Calculated properties

compound  space group  case  theory  result  experimental value
Pt2Ni3Pb4  P3m1, No. 156  pressure: 9 GPa  r²SCAN  lattice constant a 4.223 Å; lattice constant c 10.36 Å; density 14.48 g/cm³; mean distance to the nearest neighbour 2.585 Å; shortest distance from Ni to its first shell of neighbours 2.449 Å; longest distance from Ni to its first shell of neighbours 2.788 Å  -
TaCoTe2  P21/c, No. 14  pressure: 6 GPa  r²SCAN+D3(BJ)  lattice constant a 7.826 Å; lattice constant b 6.122 Å; lattice constant c 7.575 Å; density 10.24 g/cm³; mean distance to the nearest neighbour 2.505 Å; shortest distance from Co to its first shell of neighbours 2.473 Å  TaCoTe2 (P21/c): a = 8.152, b = 6.265, c = 7.795 Å (298 K, powder X-ray diffraction, on the paper's own axes)
BaAg2  P6/mmm, No. 191  -  r²SCAN  lattice constant a 4.868 Å; lattice constant c 4.336 Å; density 6.587 g/cm³; mean distance to the nearest neighbour 3.057 Å  -
Sb4Te3  R-3m  -2.25% biaxial strain in the (0001) plane  r²SCAN+D3(BJ)  lattice constant a 4.203 Å; lattice constant c 86.74 Å; density 6.530 g/cm³; mean distance to the nearest neighbour 2.977 Å; shortest distance from Te to its first shell of neighbours 2.976 Å; longest distance from Te to its first shell of neighbours 3.151 Å  unstrained Sb4Te3 (R-3m): a = 4.275, c = 83.564 Å (293 K, diffraction)
LaZn2GeC  Cmcm, No. 63  (001) plane strained biaxially by -0.8%  r²SCAN  lattice constant a 3.918 Å; lattice constant b 12.07 Å; lattice constant c 7.347 Å; density 6.775 g/cm³; mean distance to the nearest neighbour 2.238 Å; shortest distance from C to its first shell of neighbours 1.962 Å  -
HfCoSi  Pnma, No. 62  -  r²SCAN  lattice constant a 6.360 Å; lattice constant b 3.811 Å; lattice constant c 7.016 Å; density 10.37 g/cm³; mean distance to the nearest neighbour 2.441 Å; shortest distance from Hf to its first shell of neighbours 2.700 Å  -
Zn2SnGeN4  Pmn21, No. 31  (010) plane strained biaxially by +0.75%  HSE  lattice constant a 6.532 Å; lattice constant b 5.689 Å; lattice constant c 5.373 Å; density 6.289 g/cm³; mean distance to the nearest neighbour 1.934 Å; shortest distance from Zn to its first shell of neighbours 2.040 Å  -
post-aragonite CaCO3  Pmmn  -  r²SCAN  lattice constant a 4.947 Å; lattice constant b 4.952 Å; lattice constant c 4.307 Å; density 3.150 g/cm³; mean distance to the nearest neighbour 1.521 Å; shortest distance from C to its first shell of neighbours 1.282 Å  CaCO3 (calcite, R-3c): density = 2.7 g/cm³
IrCu4Ag  P3m1, No. 156  +2% uniaxial deformation along [11-20]  r²SCAN  lattice constant a 2.644 Å; lattice constant c 12.86 Å; density 11.65 g/cm³; mean distance to the nearest neighbour 2.552 Å; shortest distance from Ir to its first shell of neighbours 2.627 Å; longest distance from Ir to its first shell of neighbours 2.927 Å  -
PtCuPTe2  Cmc21, No. 36  (100) plane strained biaxially by -1%  r²SCAN  lattice constant a 4.022 Å; lattice constant b 17.16 Å; lattice constant c 6.189 Å; density 8.470 g/cm³; mean distance to the nearest neighbour 2.469 Å; shortest distance from Te to its first shell of neighbours 2.479 Å  -
C4H5N3O2  P1, No. 1  pressure: 2 GPa  r²SCAN+D3(BJ)  lattice constant a 3.596 Å; lattice constant b 5.492 Å; lattice constant c 6.137 Å; density 1.794 g/cm³; mean distance to the nearest neighbour 1.169 Å; shortest distance from N to its first shell of neighbours 1.231 Å  C4H5N3O2 (P1): a = 3.898, b = 5.723, c = 6.267 Å (single crystal, 104.8 K, single-crystal X-ray diffraction, on the paper's own axes)
Ti3Co2Au3  P-62m, No. 189  pressure: 8 GPa  r²SCAN  lattice constant a 6.756 Å; lattice constant c 2.899 Å; density 12.35 g/cm³; mean distance to the nearest neighbour 2.547 Å; shortest distance from Co to its first shell of neighbours 2.491 Å; longest distance from Co to its first shell of neighbours 2.899 Å  -
ordered Cd0.5Zn0.5Te  P-4m2, No. 115  +2% uniaxial deformation along [110]  HSE  lattice constant a 4.506 Å; lattice constant c 6.343 Å; density 5.584 g/cm³; mean distance to the nearest neighbour 2.722 Å; shortest distance from Cd to its first shell of neighbours 2.827 Å; longest distance from Cd to its first shell of neighbours 2.827 Å  -
C4H4I2ZnN2  Imma  at 1.5 GPa  rVV10  lattice constant a 7.242 Å; lattice constant b 7.888 Å; lattice constant c 12.79 Å; density 3.629 g/cm³; mean distance to the nearest neighbour 1.483 Å; shortest distance from C to its first shell of neighbours 1.086 Å  -
Cd2Zn3S2Te3  R3m, No. 160  (0001) plane strained biaxially by -2%  HSE  lattice constant a 4.177 Å; lattice constant c 53.20 Å; density 5.378 g/cm³; mean distance to the nearest neighbour 2.542 Å; shortest distance from Te to its first shell of neighbours 2.607 Å; longest distance from Te to its first shell of neighbours 2.795 Å  -
Nb5Te2  I4/mmm, No. 139  -  r²SCAN+D3(BJ)  lattice constant a 3.440 Å; lattice constant c 24.60 Å; density 8.210 g/cm³; mean distance to the nearest neighbour 2.865 Å  -